V substituting for Fe in cubic BaFeO3 (Pm-3m) (1 in 7) was studied in DFT (r2SCAN), where its DOS within ~0.4 eV of EF equals 0.141 states/eV per atom, its near-EF spin polarization equals 40.52 %, its total spin magnetic moment of the cell equals 24.99 μ_B and its largest local magnetic moment (spin contribution) equals 3.491 μ_B. the Mg4FeRh5 (101) surface (P4/mmm) (9.0 Å slab) was studied in hybrid DFT (HSE06), where its net magnetization equals 0.6 μB/atom. Cs2KNiF6 (Fm-3m) was studied in DFT (r2SCAN) (remark: doubtful: the run may have ended in a false, metastable or unconverged electronic or spin state), where its net magnetization equals 0.3 μB/atom. Within r²SCAN+rVV10, a neutral manganese vacancy in MnFe2Ni (P-6m2) (36-atom cell, μi = μi(pure element)) is found to have a defect formation energy of 1.5 eV. Within DFT (r2SCAN), the Bi2InSbTe6 (010) surface (Imm2) (9.5 Å slab) is found to have a DOS within ~0.2 eV of EF of 0.533 states/eV per atom. An aluminum-on-arsenic substitution in Mn3As (P21/m) (substituted fraction x = 1/8) was studied in DFT (PBEsol) (remark: doubtful: it relaxed to a cell whose proportions differ from the given one's by over 8%), where its DOS within ~0.4 eV of EF equals 0.772 states/eV per atom, its near-EF spin polarization equals -2.41 %, its total spin magnetic moment of the cell equals 0.966 μ_B and its largest local magnetic moment (spin contribution) equals 3.050 μ_B. Within mBJ, a tellurium-on-nitrogen substitution (3-fold site) in Si2CN4 (Pc) (substituted fraction x = 1/16) is found to have a total spin magnetic moment of the cell of 1 μ_B and a largest local magnetic moment (spin contribution) of 0.278 μ_B. Within r²SCAN+rVV10, the CoB (110) surface (I41/amd) (5.2 Å slab) is found to have a DOS within ~0.2 eV of EF of 0.621 states/eV per atom. Within DFT (PBEsol), the neutral germanium self-interstitial in GeSi13 (Cm) (28 atoms per supercell) is found to have a calculated width of the largest electronic gap close to EF of 0.371 eV and a calculated HOMO-LUMO gap of 0.000 eV. Pt3CuAl6 (P3m1) was studied in DFT (PBEsol) (remark: without LO-TO splitting), where its highest-frequency Γ mode without LO–TO splitting equals 386 cm-1. Experiment gives SrRuO3 (perovskite, Pnma) an ordered moment of 1.4 μB (for Ru, neutron diffraction). SrRuO3 (I4/mcm) was studied in DFT-LDA, where its DOS within ~0.4 eV of EF equals 0.669 states/eV per atom, its near-EF spin polarization equals -9.23 % and its largest local magnetic moment (spin contribution) equals 0.736 μ_B. In the lab, UN (Fm-3m) shows a longitudinal speed of sound of 4.802 km/s (polycrystal, ultrasonic pulse-echo), a transverse speed of sound of 2.75 km/s (polycrystal, ultrasonic pulse-echo) and a Debye temperature of 366 K (rock-salt). Within MACE-MPA-0 (machine-learned potential), UN (Fm-3m) is found to have a longitudinal sound velocity vl (polycrystalline) of 4.539 km s⁻¹, a speed of sound (shear waves, polycrystal) of 2.220 km s⁻¹ and a Debye characteristic temperature from elastic data of 305.0 K. Within DFT (r2SCAN), a neutral cadmium vacancy (site 5 of 7) in Cd7STe6 (R3m) (42-atom cell, μi = μi(pure element)) is found to have a defect formation energy of 3.2 eV. Within HSE12s, LaPd4Zn8 (C2/m) is found to have a DOS within ~0.4 eV of EF of 0.399 states/eV per atom. A two-dimensional crystal of Ti2Sn3S6Se4 (C2/m) (thickness of 2 layers) was studied in r²SCAN+D3(BJ), where its vacuum work function equals 6.1 eV. Within DFT (r2SCAN), a neutral antimony vacancy (site 2 of 3) in In3Al4P4Sb3 (R3m) (42-atom cell, μi = μi(pure element)) is found to have a defect formation energy of 0.3 eV. the BaSrAgBi (110) surface (F-43m) (5.7 Å slab) was studied in HSEsol, where its ionization energy equals 2.9 eV. An iridium-on-cobalt substitution in Heusler FeCo2Ga (substituted fraction x = 1/16) was studied in DFT (r2SCAN), where its lattice constant a equals 5.702 Å, its mean dopant-site bond length (CN = 8) equals 2.529 Å and its atomic volume change ΔΩ/Ω0 equals 1.605 %. Within DFT (PBEsol), RbSrSb (P4/nmm) is found to have a cell volume per atom of 44 A^3/atom. A neutral interstitial hydrogen atom in ordered PtS0.5Se1.5 (P3m1) (24-atom cell, μi = μi(pure element)) was studied in MACE-MPA-0 (machine-learned potential) (remark: doubtful: it includes the strain energy of another functional's geometry), where its defect formation energy equals 0.5 eV. The (100) surface of Au3Ge2 (P-1) (9.8 Å film) was studied in DFT (r2SCAN), where its vacuum work function equals 4.7 eV. Within HSE12, the BaCo2B2 (100) surface (I4/mmm) (12.6 Å slab) (remark: doubtful: it includes the strain energy of another functional's geometry) is found to have a surface formation energy of 1.9 J/m². Measurements on HgS (phase not stated) find an ionisation energy of 5.9 eV (photoelectric threshold). Within EV93, the HgS (100) surface (Pmmn) (8.4 Å slab) is found to have an ionization energy of 5.5 eV. Within DFT (PBEsol), Ca3FeO (Pm-3m) is found to have a net magnetization of 0.5 μB/atom. A neutral scandium-on-bismuth antisite in Sc3P2Bi (P63/mmc) (36-atom cell, μi = μi(pure element)) was studied in r²SCAN+SOC, where its defect formation energy equals 2.7 eV. A tin-on-bismuth substitution in Sc4ZrNi2Bi (Fmmm) (substituted fraction x = 1/4) was studied in DFT (PBEsol), where its DOS within ~0.4 eV of EF equals 1.117 states/eV per atom. K2HfH6 (P-62m) was studied in DFT (PBEsol), where its cell volume per atom equals 12 A^3/atom. Within DFT (PBEsol), the (11-20) surface of Hg2ZnSe3 (P3m1) (6.3 Å film) is found to have an ionization energy of 5.4 eV. Within DFT (PBEsol), an iridium-on-calcium substitution in titanite-type CaGe2O5 (C2/c) (substituted fraction x = 1/4) is found to have a substitution energy E_sub of 9.1 eV. Sr2CaAg3 (P-3m1) was studied in DFT (r2SCAN), where its lattice constant a equals 5.423 Å, its lattice constant c equals 13.26 Å, its crystallographic density Dx equals 5.303 g/cc, its mean distance to the closest neighbouring atom equals 3.263 Å and its shortest interatomic distance equals 3.242 Å. Within DFT (PBEsol), a neutral yttrium vacancy (14-fold site) in Y3Sb (P1) (Y-rich case, periodic cell with 32 atoms) is found to have a defect formation energy of 2.2 eV. Within r²SCAN+D3(BJ), Ti substituting for Sc in ScGeTaO6 (P42nm) (1 in 4) is found to have a total spin magnetic moment of the cell of 1 μ_B and a largest local magnetic moment (spin contribution) of 0.582 μ_B.